titanium vanadium oxide TiVO<sub>4</sub> (Cmmm, no. 65), +4.5% uniaxial strain along [001] / DFT-PBE / volume per atom 10.5 Å³/atom
silver gold chloride Ag<sub>3</sub>AuCl<sub>4</sub> (P-43m, no. 215) / DFT-PBE / crystallographic density D<sub>x</sub> 4.983 g/cm3 / mean nearest-neighbor separation 2.611 Å / cell parameter a 6.044 Å / average Au-site bond length (4 nearest neighbors) 2.605 Å
Ru2N (R-3m) / DFT-PBE / volume per atom 11.2 Å³/atom
ZnCdSSe (P3m1, no. 156) / DFT-r2SCAN / lowest q = 0 optical phonon frequency ν<sub>opt</sub> (minus sign if imaginary) 45.66 cm⁻¹
scandium zinc indium oxide ScZnInO<sub>4</sub> (R3m, no. 160) / PBE0 / calculated E<sub>g</sub>^dir 4.230 eV
mercury zinc telluride Hg<sub>2</sub>ZnTe<sub>3</sub> (I-4m2, no. 119) / DFT-PBEsol / B<sub>0</sub> 44 GPa
intermetallic MnCoPtNi<sub>5</sub> (Pmmm, no. 47) / PET-OMat-S (machine-learned potential) / B<sub>0</sub> 180 GPa
lead yttrium niobium oxide Pb<sub>2</sub>YNbO<sub>6</sub> (Fm-3m, no. 225), on the lattice of Ba2YNbO6 / r2SCAN0 / calculated E<sub>g</sub>^dir 4.474 eV
In2VCS (P-6m2) / DFT-r2SCAN / D(E) averaged from about 0.2 eV below to about 0.2 eV above E<sub>F</sub> 0.448 states/eV per atom / spin polarization near the Fermi level 53.20 % / highest spin moment of any atom 0.891 μ_B
strontium titanium tin oxide Sr<sub>2</sub>TiSnO<sub>6</sub> (P4/mmm, no. 123), at 6 GPa / DFT-PBE / calculated E<sub>g</sub>^dir 3.224 eV
CuPt-ordered In<sub>2</sub>PAs / GFN1-xTB (tight binding) (remark: without LO-TO splitting) / ω<sub>max</sub>(Γ) 326 cm⁻¹
Sr2ScBiO6 (P4/mmm) / DFT-HSE06 (remark: doubtful: the step to a band edge, which was taken from another method's bands, may not hold here) / calculated E<sub>g</sub>^dir 0.642 eV
intermetallic TaAl (P4/mmm, no. 123) / DFT-PBE (remark: doubtful: it includes the strain energy of another functional's geometry) / relative energy vs. the C2/m polymorph -106.5 meV atom⁻¹
magnesium mercury sulfide MgHgS<sub>2</sub> (R3m, no. 160) / DFT-r2SCAN (remark: doubtful: it includes the strain energy of another functional's geometry) / ΔH<sub>f</sub> -0.91 eV per atom
NaCl-type caesium bromide / DFT-HSE06 / calculated band gap 5.62 eV [experiment: CsBr (Pm-3m): band gap 7.3 eV]
lanthanum scandium tin silicide La<sub>2</sub>Sc<sub>2</sub>SnSi (I4mm, no. 107), +0.5% biaxial strain in the (001) plane / DFT-PBEsol / out-of-plane strain ε<sub>⊥</sub> for the (001) orientation -0.306 %
AuCu3-type In<sub>3</sub>Sc / optB86b-vdW / volume per atom 22.7 Å³/atom [experiment: volume 22.18 Å³/atom (diffraction)]
titanium indium nitride Ti<sub>3</sub>InN<sub>4</sub> (Pm-3m, no. 221), on the lattice of Hf3InN4 / DFT (LDA) / D(E) averaged from about 0.2 eV below to about 0.2 eV above E<sub>F</sub> 0.639 states/eV per atom / highest spin moment of any atom 0.000 μ_B
PbAsSe, two-dimensional (2D) nanosheet / HSE06@PBE / electron affinity (EA) 4.79 eV
indium vanadium selenide InVSe<sub>4</sub> (Pmn2<sub>1</sub>, no. 31), +1.6% biaxial strain in the (001) plane, other dimensions held / PBE+D3(BJ) / E(ε) − E(0) 3.948 meV atom⁻¹ / average in-plane normal stress (+ tensile, − compressive) 1.889 GPa
lithium zinc oxide LiZn<sub>2</sub>O<sub>3</sub> (C2/c, no. 15) / DFT-r2SCAN / cell parameter a 5.143 Å / cell length b 8.837 Å / lattice parameter c 9.753 Å / crystallographic density D<sub>x</sub> 5.642 g/cm3 / mean nearest-neighbor separation 2.054 Å / angle β between the conventional lattice vectors a and c 99.50 deg
cassiterite (tin(IV) oxide), +3.6% biaxial strain in the (001) plane / PET-OMat-S+D3(BJ) (machine-learned potential) / E(ε) − E(0) 25.62 meV atom⁻¹ / average in-plane normal stress (+ tensile, − compressive) 8.649 GPa
intermetallic WRhCo<sub>2</sub> (P4/mmm, no. 123) / DFT-PBEsol / volume per atom 12.2 Å³/atom
GeSi2 (P-3m1), +1% biaxial strain in the (0001) plane / HSE06@PBE / calculated E<sub>g</sub>^dir 1.639 eV